DFT-PBE run on Cs2CdGe3Se8 (P2_12_12_1) finished: energy of formation = -0.65 eV per atom
vdW-DF3-opt2 run on ZrI3 (Pmmn) finished: energy of formation = -0.96 eV per atom [observed: ZrI3 (phase not stated): formation enthalpy -397.48 kJ/mol (298 K)]
BLYP run on Mn2ZnAs2 (P-3m1) finished: energy of formation = -0.03 eV per atom
BLYP run on TlAgSe2 (P-31m) finished: energy of formation = -0.01 eV per atom
optB88-vdW run on cadmium selenochromite spinel finished: energy of formation = -0.57 eV per atom
r2SCAN, corrected for spin-orbit coupling run on cubic rubidium hexabromostannate(IV) finished: energy of formation = -1.39 eV per atom
optB88-vdW run on tetragonal CeC2 (I4/mmm) finished: energy of formation = -0.27 eV per atom [observed: formation enthalpy -97.1 kJ/mol (tetragonal, 298 K)]
hybrid DFT (HSE06) run on vysotskite (PdS) (P42/m) finished: energy of formation = -0.53 eV per atom [observed: formation enthalpy -18 kcal/mol (298 K)]
r2SCAN+D4 run on antifluorite dimagnesium germanide (Fm-3m) finished: energy of formation = -0.37 eV per atom [observed: formation enthalpy -115 kJ/mol (298 K, derived from thermodynamic data)]
vdW-DF2 run on Laves phase CsBi2 finished: energy of formation = -0.36 eV per atom
vdW-DF3-opt2 run on α-quartz-type GaAsO4 (P3121) finished: energy of formation = -1.58 eV per atom [observed: formation enthalpy -240.6 kcal/mol (298 K)]
DFT-PBEsol run on copper iron diselenide (P-42m) finished: energy of formation = -0.25 eV per atom
rev-vdW-DF2 run on PbFeO(BO3) (Pnma) finished: energy of formation = -1.77 eV per atom
r2SCAN+D4 run on ScMn2 Laves phase finished: energy of formation = -0.14 eV per atom
DFT-PBEsol run on YAu3 (Pmmn) finished: energy of formation = -0.73 eV per atom
revPBE+D3 run on tetratitanium heptaoxide (P-1) finished: energy of formation = -2.88 eV per atom [observed: formation enthalpy -3389.6 kJ/mol (298 K)]
optB88-vdW run on monoclinic CuMnO2 finished: energy of formation = -1.43 eV per atom
HSEsol run on K2EuGeSe5 (P2_1/c) finished: energy of formation = -1.16 eV per atom
optB88-vdW run on Co2MnGe (Fm-3m) finished: energy of formation = -0.21 eV per atom [observed: formation enthalpy -127 kJ/mol, or -0.328 eV per atom (give or take 0.031, at 298 K, by direct synthesis calorimetry)]
DFT-PBE run on 2H-SnS2 (P-3m1) finished: energy of formation = -0.38 eV per atom [observed: formation enthalpy -167 kJ/mol (298 K)]
B3LYP run on Pb3Bi2S6 (Cmcm) (remark: it relaxed far from the starting structure) finished: energy of formation = -0.49 eV per atom
rVV10 run on AlVTe2O8 (P2_1/c) finished: energy of formation = -1.98 eV per atom
PBE0 run on tetragonal BaTiO3 (P4mm) finished: energy of formation = -3.25 eV per atom [observed: formation enthalpy -394.8 kcal/mol]
rVV10 run on NaB3O5 (P21/c) finished: energy of formation = -2.49 eV per atom [observed: formation enthalpy -2299.1 kJ/mol (monoclinic, 298 K)]